{"compound": "potassium sodium niobate (KNaNb2O6)", "space_group": "R3m", "system": "strained +3.6% in shear between [0001] and [1-100]", "method": "PBE", "remark": "doubtful", "hole conductivity effective mass (directional harmonic mean) [m₀]": 1.619}
{"compound": "AlSbP2F2", "space_group": "P2/m", "method": "PBE", "mean atomic volume [Å³/atom]": 19.7}
{"compound": "Hf2ZrCP", "space_group": "R3m", "method": "r2SCAN", "computed Eg [eV]": 0.00}
{"compound": "low-temperature 4H-strontium manganite", "method": "r2SCAN", "remark": "not the ground state", "computed Eg [eV]": 1.66, "observed": "SrMnO3 (4H hexagonal perovskite, P63/mmc): band gap 2.5 eV (film, UV-Vis transmission)"}
{"compound": "stannite-type ZnCu2GeTe4", "system": "+3% axial strain in the [001] direction", "method": "PW91", "mean atomic volume [Å³/atom]": 28.1}
{"compound": "Sn3Ge3Si2", "space_group": "P3m1", "method": "r2SCAN+rVV10+SOC", "remark": "doubtful", "near-Fermi-level density of states (DOS, window half-width ≈ 0.2 eV) [states/eV per atom]": 0.025}
{"compound": "RuScLa2O6", "space_group": "P4/mmm", "system": "under 3 GPa", "method": "PBEsol", "lattice constant a [angstrom]": 3.947, "lattice constant c [angstrom]": 7.923, "calculated density [g/cc]": 6.995, "⟨dNN⟩ [angstrom]": 2.129, "minimum distance from Ru to its nearest neighbors [angstrom]": 1.955, "longest Ru bond length in the first coordination shell [angstrom]": 1.973}
{"compound": "V2TaN3", "space_group": "P-6m2", "method": "PET-OMat-S (machine-learned potential)", "bulk elastic modulus [GPa]": 338}
{"compound": "germanium monosulfide (GeS)", "system": "two-dimensional crystal, biaxial strain ε∥ = -2.4%", "method": "PBE0@PBE", "computed lowest direct band-gap energy E_dir [eV]": 2.956}
{"compound": "GaIn4PAs4", "space_group": "R3m", "system": "+2.4% axial strain in the [0001] direction", "method": "PBEsol", "lattice constant a [angstrom]": 4.195, "lattice constant c [angstrom]": 52.94, "calculated density [g/cc]": 5.308, "⟨dNN⟩ [angstrom]": 2.558, "minimum distance from P to its nearest neighbors [angstrom]": 2.387, "longest P bond length in the first coordination shell [angstrom]": 2.572}
{"compound": "In2Ni3LiMg2", "space_group": "P-4m2", "method": "PBE", "mean atomic volume [Å³/atom]": 15.3}
{"compound": "YSi2TaO8", "space_group": "I-4m2", "method": "r2SCAN+D3(BJ)-ATM", "remark": "without LO-TO splitting", "highest-frequency Γ mode without LO–TO splitting [cm^-1]": 1076}
{"compound": "zinc blende aluminum phosphide", "system": "ε_biax = +2% in the (001) plane", "method": "HSE06@PBE", "computed lowest direct band-gap energy E_dir [eV]": 3.848, "observed": "unstrained AlP (zincblende, F-43m): smallest direct gap 3.63 eV (4 K, optical)"}
{"compound": "NiCo2RuSi8", "space_group": "Pmmm", "method": "r2SCAN", "computed Eg [eV]": 0.00}
{"compound": "zirconium titanate (ZrTiO4)", "space_group": "I-4m2", "method": "GW (G0W0@PBE)", "computed Eg [eV]": 3.84, "observed": "ZrTiO4 (alloy, Pbcn): band gap 3.65 eV (diffuse reflectance at room temperature)"}
{"compound": "Ti2ZrN3", "space_group": "Cmcm", "method": "PET-OMat-S (machine-learned potential)", "E_f [eV/atom]": -1.74}
{"compound": "PdCo3", "space_group": "C2/m", "method": "BLYP", "E_f [eV/atom]": 0.08}
{"compound": "Co4CdCaO8", "space_group": "F-43m", "system": "ε_biax = +2% in the (001) plane", "method": "PBE", "calculated density [g/cc]": 5.609, "⟨dNN⟩ [angstrom]": 1.970, "minimum distance from Co to its nearest neighbors [angstrom]": 1.931, "longest Co bond length in the first coordination shell [angstrom]": 1.975, "εzz (z normal to the (001) plane) [%]": -3.267}
{"compound": "SbTe", "space_group": "P-3m1", "method": "PET-OMAD-S (machine-learned potential)", "E_f [eV/atom]": -0.11}
{"compound": "Al4YBN6", "space_group": "P3m1", "method": "PBEsol", "calculated density [g/cc]": 3.741, "⟨dNN⟩ [angstrom]": 1.839, "lattice constant a [angstrom]": 3.121, "lattice constant c [angstrom]": 15.35, "mean Y-site bond distance (CN = 4) [angstrom]": 2.142}
{"compound": "GaSBr", "system": "two-dimensional crystal", "method": "PET-MAD-S 1.6 (machine-learned potential)", "lowest zone-centre optic mode frequency (negative when imaginary) [cm^-1]": 47.04}
{"compound": "ZrO2", "space_group": "P42/nmc", "method": "B3LYP", "computed lowest direct band-gap energy E_dir [eV]": 6.177, "observed": "ZrO2 (tetragonal, P42/nmc): smallest direct gap 5.87 eV (film, nanostructure, 5 nm layers in Al2O3 nanolaminate, Al2O3 absorption subtracted, optical transmission and reflection)"}
{"compound": "Ni8GeSi7", "space_group": "Cm", "system": "-0.8% biaxial strain in the (001) plane", "method": "PBEsol", "computed Eg [eV]": 0.00}
{"compound": "Al2KRbCl8", "space_group": "Cmmm", "method": "LDA", "E_f [eV/atom]": -1.87}